Calculated properties

* orthorhombic gadolinium scandate: r2SCAN meta-GGA volume 12.5 Å³/atom; vs expt.: volume 12.47 Å³/atom (diffraction)
* MgZrPdAg (space group #216): r2SCAN meta-GGA volume 18.1 Å³/atom
* RhAl (space group P42/mmc): PET-OMAD-S (machine-learned potential) volume 13.9 Å³/atom
* Bi3O4Br (space group #123): DFT-LDA volume 17.2 Å³/atom; vs expt.: Bi3O4Br (Pnna): volume 19.23 Å³/atom (diffraction)
* SrAsH (space group #11), ε_biax = +1.6% in the (010) plane: HSE06 hybrid DFT volume 22.9 Å³/atom
* Sn6S5Te (space group #12): r2SCAN meta-GGA volume 26.1 Å³/atom
* Sr2NH (space group P-3m1): rVV10 volume 19.9 Å³/atom
* Cu3Au-type Mn3Ge, +1.2% axial strain in the [001] direction: r2SCAN meta-GGA volume 13.6 Å³/atom
* VWP2 (space group P-3m1): r2SCAN meta-GGA volume 13.8 Å³/atom
* TiCuAl (space group #194): GGA-PBEsol volume 14.3 Å³/atom
* Nb2PdSi2 (space group #71): PET-OMAD-S (machine-learned potential) volume 15.0 Å³/atom
* cubic CsO4Cl: SevenNet-l3i5 (machine-learned potential) volume 22.0 Å³/atom; vs expt.: volume 21.01 Å³/atom (diffraction)
* K2CdBr2Cl2 (space group C2/m), -1.5% biaxial strain in the (001) plane: DFT-LDA volume 27.6 Å³/atom
* Ca2AuAs (space group #225): DFT-LDA volume 22.0 Å³/atom
* strontium peroxide (space group #63), -3% axial strain in the [100] direction: SevenNet-l3i5 (machine-learned potential) volume 17.4 Å³/atom; vs expt.: unstrained SrO2 (I4/mmm): volume 13.76 Å³/atom (diffraction)
* hexagonal InGaO3: PET-OMat-S (machine-learned potential) volume 12.0 Å³/atom; vs expt.: volume 11.42 Å³/atom (diffraction)
* Fe4ZnGa3Al4 (space group #44): r2SCAN meta-GGA volume 12.5 Å³/atom
* AlB2N3 (space group #186), at 8 gigapascals: DFT-LDA volume 7.0 Å³/atom
* TiAl3-type VPt3, +1.5% axial strain in the [110] direction: MEAM (force field) volume 14.6 Å³/atom; vs expt.: unstrained VPt3 (I4/mmm): volume 14.58 Å³/atom (diffraction)
* Cs5F4Cl (space group #12): GGA-PBEsol volume 29.1 Å³/atom
* Hf2VC2 (space group #166): r2SCAN meta-GGA volume 13.2 Å³/atom
* CaPbHf2O6 (space group Imm2): HSE06 hybrid DFT volume 13.4 Å³/atom
* Hf3TaBi2P2 (space group P3m1): r2SCAN meta-GGA volume 20.8 Å³/atom
* RaMg2S3 (space group #71): r2SCAN meta-GGA volume 23.9 Å³/atom
* CaCd2ZnSe4 (space group #160), at 4 gigapascals: MS0 volume 26.9 Å³/atom
* tungsten (space group #223), ε_biax = +2.4% in the (110) plane: MACE-MPA-0 (machine-learned potential) volume 16.5 Å³/atom; vs expt.: unstrained W (Pm-3n): volume 16.42 Å³/atom (diffraction)
* ordered In0.5Ga0.5As0.5P0.5 (space group #115), -1.5% axial strain in the [001] direction: PET-OMat-S (machine-learned potential) volume 24.9 Å³/atom
* ordered CdS0.25Se0.75 (space group #160), ε_biax = +2% in the (0001) plane: r²SCAN+D3(BJ) volume 28.1 Å³/atom
* ordered Ge0.125Si0.875 (space group #35): GFN1-xTB (tight binding) volume 23.4 Å³/atom
* Sc2AgGa3 (space group #156): PET-OMat-S (machine-learned potential) volume 18.8 Å³/atom
* zinc metagermanate (space group #38), +3% axial strain in the [010] direction: DFT-LDA volume 13.8 Å³/atom
* magnesium sulfate (space group #82), +1% axial strain in the [001] direction: HSE06 hybrid DFT volume 17.7 Å³/atom; vs expt.: unstrained MgSO4 (Pnma): volume 11.39 Å³/atom (300 K, diffraction)